Task: estimate the PET-MAD-S 1.6 (machine-learned potential) result for α-WO3 in P4/nmm.
Answer: volume 13.9 Å3/atom
When it is measured, the volume is 13.83 Å³/atom (diffraction).

Task: estimate the PET-MAD-S 1.6 (machine-learned potential) result for orthorhombic Ba4AlSn3 in Pmm2 (+1.2% isotropic strain within the (001) plane).
Answer: volume 39.8 Å3/atom

Q: What does DFT-PBEsol give for hexagonal CaMgCuS3 in P-62m?
A: The volume is 20.5 Å3/atom.

Q: What does optB88-vdW give for SrCaPI in Pmm2 (at 3 GPa)?
A: The volume is 37.9 Å3/atom.

Task: estimate the PET-OMat-S (machine-learned potential) result for Bi-I (-1.5% isotropic strain within the (0001) plane).
Answer: volume 36.1 Å3/atom
Experiment gives unstrained Bi (R-3m) a volume of 35.38 Å³/atom (diffraction).

Task: estimate the PET-OMat-S (machine-learned potential) result for alpha-Sr2CrO4 in I4/mmm.
Answer: volume 13.5 Å3/atom
Measurements on Sr2CrO4 (Pna21) find a volume of 14.80 Å³/atom (diffraction).

Q: What does SevenNet-0+D3(BJ) (machine-learned potential) give for monoclinic SnSi2O6 in C2?
A: The volume is 14.1 Å3/atom.

Task: estimate the PET-OMat-S (machine-learned potential) result for rhombohedral MnWF6 in R-3 (-0.8% isotropic strain within the (0001) plane).
Answer: volume 16.5 Å3/atom

Task: estimate the PET-OMat-S (machine-learned potential) result for paraelectric LiNbO3 in R-3c (under 4.5 GPa).
Answer: volume 10.7 Å3/atom
Experimentally, LiNbO3 (R-3c) at ambient pressure has a volume of 10.29 Å³/atom (diffraction).

Q: What does DFT-PBEsol give for rhombohedral MgGeN2 in R3m?
A: The volume is 12.0 Å3/atom.

Task: estimate the PET-OMAD-S (machine-learned potential) result for hexagonal V2NbN3 in P-6 (+0.75% isotropic strain within the (0001) plane).
Answer: volume 10.0 Å3/atom

Task: estimate the rev-vdW-DF2 result for trigonal ZnCu2SnO5 in P3m1.
Answer: volume 12.6 Å3/atom